Computed values

r2SCAN+rVV10 predicts that lithium barium gallium nitride (LiBaGa3N4) (space group P4_2/m) has a heat of formation of -0.71 eV atom⁻¹.

r2SCAN+rVV10 predicts that Cu3CsGe4Si3S12 (space group P-43n) has a heat of formation of -0.64 eV atom⁻¹.

PBEsol predicts that lanthanum scandium zinc silicide (La17ScZn18Si18) (space group P-62m) has a heat of formation of -0.64 eV atom⁻¹.

r2SCAN predicts that Tb5SiSe4 (space group I4/m) has a heat of formation of -1.91 eV atom⁻¹.

r2SCAN gives NaGaSi2O6 (space group C2/c) a heat of formation of -2.69 eV atom⁻¹.

r2SCAN gives cesium rubidium lutetium hydride (Cs2RbLuH6) (space group Fm-3m) a heat of formation of -0.40 eV atom⁻¹.

r2SCAN gives SrW2O7 (space group P-1) a heat of formation of -2.62 eV atom⁻¹.

r2SCAN predicts that Fe3N (space group C2221) has a heat of formation of -0.02 eV atom⁻¹.

r2SCAN predicts that tantalum molybdenum nitride (Ta2MoN3) (space group P-62m) has a heat of formation of -1.02 eV atom⁻¹.

r2SCAN predicts that Ti4C2S3 (space group P6_3/mmc) has a heat of formation of -1.28 eV atom⁻¹.

r2SCAN+U+rVV10 gives Ni4(NO2)(NO3)7 (space group P1) a heat of formation of -0.56 eV atom⁻¹.

r2SCAN gives Zr2Sm2O5SeS (space group C2/m) a heat of formation of -3.33 eV atom⁻¹.

r2SCAN+rVV10 gives magnesium mercury zinc telluride (Mg2HgZnTe4) (space group I-42m) a heat of formation of -0.68 eV atom⁻¹.

r2SCAN gives SbB4As3O16 (space group R3) a heat of formation of -1.74 eV atom⁻¹.

r2SCAN predicts that perovskite barium hafnium sulfide has a heat of formation of -2.14 eV atom⁻¹.

r2SCAN predicts that PdCu3Sb2 (space group P4mm) has a heat of formation of -0.09 eV atom⁻¹.

HSE06 gives Ag2Au4Ga3Al3O12 (space group C2/m) a heat of formation of -1.61 eV atom⁻¹.

r2SCAN predicts that δ-Al3Pd2 has a heat of formation of -0.80 eV atom⁻¹.

r2SCAN predicts that intermetallic CaY4Bi5 (space group I4/m) has a heat of formation of -1.07 eV atom⁻¹.

r2SCAN gives scandium tantalum carbide (ScTaC2) (space group Fd-3m) a heat of formation of -0.83 eV atom⁻¹.

r2SCAN+rVV10 predicts that hafnium tantalum telluride (HfTaTe) (space group P4/nmm) has a heat of formation of -0.52 eV atom⁻¹.

r2SCAN predicts that HfSiO4 (space group Cmcm) has a heat of formation of -3.29 eV atom⁻¹. In the lab, HfSiO4 (I41/amd) shows a formation enthalpy of -2050 kJ/mol (powder, 298 K, drop solution calorimetry).

r2SCAN+D4 predicts that silver tetraiodobismuthate (AgBiI4) (space group P2/c) has a heat of formation of -0.44 eV atom⁻¹.

r2SCAN predicts that intermetallic LiCaPtIn (space group F-43m) has a heat of formation of -0.68 eV atom⁻¹.